| Formula | Space group | Case | measured | Theory | Remark | Result |
|---|---|---|---|---|---|---|
| Ni3PtSi4 | Pm, monoclinic | - | - | LDA | - | atomic volume 12.3 A^3/atom |
| InCdLa6C2 | P4/mmm, tetragonal | under biaxial strain of +0.8% in the (110) plane | - | PBE | - | D(E) averaged from about 0.2 eV below to about 0.2 eV above EF 0.931 states/eV per atom |
| NbW3S4Te4 | P3m1, trigonal | (0001)-plane biaxial strain: +2.4%, cell clamped out of plane | - | PBE+D3(BJ) | - | energy difference ΔE with respect to the unstrained lattice 14.44 meV atom⁻¹; mean biaxial stress (tension positive) 4.635 GPa |
| ordered Zn0.5Hg0.5S0.5Te0.25Se0.25 | Pm, monoclinic | under biaxial strain of -1.5% in the (001) plane | - | PET-OMat-S (machine-learned potential) | - | atomic volume 26.3 A^3/atom |
| ordered Ba0.5Sr0.5TiO3 | P4/mmm, tetragonal | shear strain of +6.75% between the [110] and [001] directions | Ba0.5Sr0.5TiO3 (alloy, Pm-3m): smallest direct gap 3.96 eV (film, optical transmittance) | PBEsol | - | calculated Eg^dir 1.655 eV |
| InZnFeCr | P4mm, tetragonal | - | - | PBE | - | density of states at the Fermi level 0.490 states/eV per atom; average Fermi velocity 2.751 10⁵ m/s; electron spin polarization in an energy window around EF 5.80 %; highest spin magnetic moment among all atomic sites 3.006 μ_B |
| Al2CoRh | C2/m, monoclinic | - | - | r2SCAN | not the ground state; doubtful | atomic volume 13.1 A^3/atom |
| ScInN2 | R-3m | +1.2% uniaxial strain along [1-100] | - | PBE | - | total (electronic + ionic) dielectric constant 51.9 |
| AlCu3Ni2 | Pm, monoclinic | under biaxial strain of -1.2% in the (001) plane | - | PBE | - | net spin moment 0.09 μ_B/atom |
| ordered Sc0.25Ga0.25Al0.5N | Pm, monoclinic | shear strain of +3.6% between the [001] and [010] directions | - | PBE | doubtful | directionally averaged hole effective mass (harmonic mean) 2.012 mₑ |
| ordered Ti2Ge0.5Si0.5 | P-6m2, hexagonal | - | - | r2SCAN+rVV10 | doubtful: it includes the strain energy of another functional's geometry | E_f -0.66 eV per atom |
| Nb2Mn2O7 | Fd-3m, cubic | - | - | PBE+U | - | net spin moment 0.00 μ_B/atom |
| ordered GaSe0.625S0.375 | P3m1, trigonal | - | - | PET-OMat-S+D3(BJ) (machine-learned potential) | - | E_f -0.61 eV per atom |
| ordered W0.5Mo0.5N | Imm2, orthorhombic | [100] axis strained uniaxially by -0.5% | - | r2SCAN | - | energy difference ΔE with respect to the unstrained lattice 0.453 meV atom⁻¹; uniaxial normal stress (compression negative) -2.650 GPa |
| rock-salt LaN | - | - | formation enthalpy -303 kJ/mol (298 K) | PET-OMat-S (machine-learned potential) | - | E_f -1.37 eV per atom |
| Au5Bi | R32 | - | - | vdW-DF2 | - | atomic volume 22.4 A^3/atom |
| Fe5Ti3 | Im-3m, cubic | - | - | r2SCAN | doubtful | D(E) averaged from about 0.2 eV below to about 0.2 eV above EF 0.456 states/eV per atom; electron spin polarization in an energy window around EF -21.42 %; highest spin magnetic moment among all atomic sites 2.648 μ_B |
| CrC | I4/mmm, tetragonal | at the lattice parameters of CrN | - | LDA | - | net spin moment 0.00 μ_B/atom |
| NbScN2I2 | P-6m2, hexagonal | [0001] axis strained uniaxially by -1% | - | PBE+D3(BJ) | - | calculated bandgap energy 0.00 eV |
| AlMgNaO3 | C2/c, monoclinic | - | - | r2SCAN | doubtful | directionally averaged hole effective mass (harmonic mean) 2.027 mₑ |
| Ga3ScCu4O8 | P-3m1, trigonal | - | - | PBEsol | - | calculated bandgap energy 0.96 eV |
| ordered In0.8Ga0.2P | R3m, rhombohedral | - | - | PET-MAD-S 1.6 (machine-learned potential) | - | Hill shear modulus 32.94 GPa; E_Hill 84.83 GPa; elastic stiffness coefficient c11 116.1 GPa; elastic stiffness coefficient c12 44.55 GPa; elastic stiffness coefficient c13 36.63 GPa; elastic stiffness coefficient c33 131.7 GPa |
| LuSi2NbO8 | I-4m2, tetragonal | - | - | SevenNet-l3i5+D3(BJ) (machine-learned potential) | - | Hill shear modulus 92.41 GPa; E_Hill 243.9 GPa; elastic stiffness coefficient c11 402.1 GPa; elastic stiffness coefficient c12 89.59 GPa; elastic stiffness coefficient c13 149.3 GPa; elastic stiffness coefficient c33 465.0 GPa |
| ordered Cs0.5Li1.5S | P-3m1, trigonal | under biaxial strain of +1% in the (0001) plane | - | PBE | - | atomic volume 33.9 A^3/atom |